Computed values

r2SCAN+U run on Na2Ti4OsVO14 in R3m finished: ΔH_f = -2.58 eV per atom
HSE06 run on AlInO3 in R3c, no. 161 finished: ΔH_f = -2.33 eV per atom
r2SCAN run on ThAl2CaO6 in Pmn2_1, no. 31 finished: ΔH_f = -3.56 eV per atom
r2SCAN+rVV10 run on Ti3CTe in C2/m, no. 12 finished: ΔH_f = -0.67 eV per atom
r2SCAN run on SrMoSiO6 in P-1 finished: ΔH_f = -2.81 eV per atom
r2SCAN run on MoZr2CuN4 in P-1, no. 2 finished: ΔH_f = -1.12 eV per atom
r2SCAN run on Ga4CrGe in I4/mcm, no. 140 finished: ΔH_f = 0.07 eV per atom
r2SCAN run on VCa4O5 in C2/m, no. 12 finished: ΔH_f = -3.00 eV per atom
r2SCAN run on Ti4CrMnInAl in R3m finished: ΔH_f = -0.26 eV per atom
r2SCAN run on FeCoO3 in R-3, no. 148 finished: ΔH_f = -1.45 eV per atom
r2SCAN+U run on TiFe20O32 in R32, no. 155 finished: ΔH_f = -1.75 eV per atom
r2SCAN+rVV10 run on TlCu2AsS4 in I-42m finished: ΔH_f = -0.20 eV per atom
r2SCAN+rVV10 run on GeSb2O7 in C2221 finished: ΔH_f = -1.59 eV per atom
r2SCAN run on Zn3HfO5 in P21/c finished: ΔH_f = -2.33 eV per atom
r2SCAN run on Ti5K2Te8 in P2/m, no. 10 finished: ΔH_f = -0.90 eV per atom
r2SCAN run on YAlB4 in P4/mmm finished: ΔH_f = -0.37 eV per atom
r2SCAN run on Al3IrMo in Pm-3m, no. 221 finished: ΔH_f = -0.51 eV per atom
r2SCAN+rVV10 run on RuCr2S5 in C2/c, no. 15 finished: ΔH_f = -0.81 eV per atom
r2SCAN+rVV10 run on RhZn3As3 in R-3 finished: ΔH_f = -0.02 eV per atom
r2SCAN run on Fe3Ti2Si in P6_3/mmc, no. 194 finished: ΔH_f = -0.49 eV per atom; vs observed: Fe3Ti2Si (alloy, P63/mmc): formation enthalpy = -335.4 kJ/mol, or -0.5794 eV/atom (isoperibolic calorimetry)
r2SCAN+rVV10 run on SnPtIrSiSb in P2_1, no. 4, NSP calculation finished: ΔH_f = -0.53 eV per atom
r2SCAN run on indium bismuthide in P4_2/mnm, no. 136 finished: ΔH_f = -0.02 eV per atom
r2SCAN run on AlBaO4 in P1, no. 1 finished: ΔH_f = -2.41 eV per atom
r2SCAN+rVV10 run on Mg5CrAs4 in P-3m1 finished: ΔH_f = -0.63 eV per atom